First-principles data

VHfCN in P4/mmm was studied in DFT (PBE), where its isotropic aggregate V_S equals 4.201 km/s and its elastic Debye temperature θ_D equals 627.0 K.

Within DFT (PBEsol), hexagonal diamond (carbon) is found to have an isotropic aggregate V_S of 12.27 km/s and an elastic Debye temperature θ_D of 2240 K. As measured, C (diamond) has a Debye temperature of 2230 K (calorimetric, from low-temperature T^3 law). As measured, C (diamond, Fd-3m) has a transverse speed of sound of 12300 m/s.

CuAu-type InGaAs2 was studied in PET-OMAD-S (machine-learned potential), where its isotropic aggregate V_S equals 2.298 km/s and its elastic Debye temperature θ_D equals 259.4 K.

monoclinic SrSnO2 in P2_1/m, no. 11 was studied in DFT-LDA, where its isotropic aggregate V_S equals 1.732 km/s and its elastic Debye temperature θ_D equals 217.3 K.

Within DFT (PBEsol), orthorhombic HfTa in Cmmm, no. 65 is found to have an isotropic aggregate V_S of 1.554 km/s and an elastic Debye temperature θ_D of 195.1 K. Experiment gives HfTa (alloy, Im-3m) a Debye temperature of 151.6 K (calorimetric, low-temperature specific heat).

Al4P3As in P-4m2 was studied in DFT (PBE), where its isotropic aggregate V_S equals 4.122 km/s and its elastic Debye temperature θ_D equals 490.5 K.

orthorhombic Cd3HgSTe3 in Ima2, no. 46 was studied in Stillinger-Weber (force field), where its isotropic aggregate V_S equals 1.839 km/s and its elastic Debye temperature θ_D equals 193.8 K.

orthorhombic In3P2As in Imm2, no. 44 was studied in DFT (PBEsol), where its isotropic aggregate V_S equals 2.446 km/s and its elastic Debye temperature θ_D equals 273.3 K.

Within PET-OMAD-S (machine-learned potential), monoclinic HfTa2C3 in P2_1/m, no. 11 is found to have an isotropic aggregate V_S of 3.442 km/s and an elastic Debye temperature θ_D of 507.1 K.

orthorhombic NaBiSe2 in Imma, no. 74 was studied in PET-OMat-S (machine-learned potential), where its isotropic aggregate V_S equals 1.892 km/s and its elastic Debye temperature θ_D equals 208.4 K.

Within DFT (PBEsol), TiSiO4 in Cmmm is found to have an isotropic aggregate V_S of 5.935 km/s and an elastic Debye temperature θ_D of 939.7 K.

tetragonal InAlSb2 in P-4m2, no. 115 was studied in PET-OMat-S+D3(BJ) (machine-learned potential), where its isotropic aggregate V_S equals 2.075 km/s and its elastic Debye temperature θ_D equals 217.4 K.

RuTeSe in Pmn21 was studied in DFT (PBEsol), where its isotropic aggregate V_S equals 3.046 km/s and its elastic Debye temperature θ_D equals 369.8 K.

Within DFT (r2SCAN), trigonal Al2AsSb in P3m1, no. 156 is found to have an isotropic aggregate V_S of 3.033 km/s and an elastic Debye temperature θ_D of 338.2 K.

Within Stillinger-Weber (force field), monoclinic Zn4Te3S in Cc, no. 9 (P1 ordered phase, 42% dissimilar pairs) is found to have an isotropic aggregate V_S of 2.294 km/s and an elastic Debye temperature θ_D of 258.3 K.

rhombohedral Ge3Sn3N8 in R-3m, no. 166 was studied in DFT (PBEsol), where its isotropic aggregate V_S equals 4.297 km/s and its elastic Debye temperature θ_D equals 626.7 K.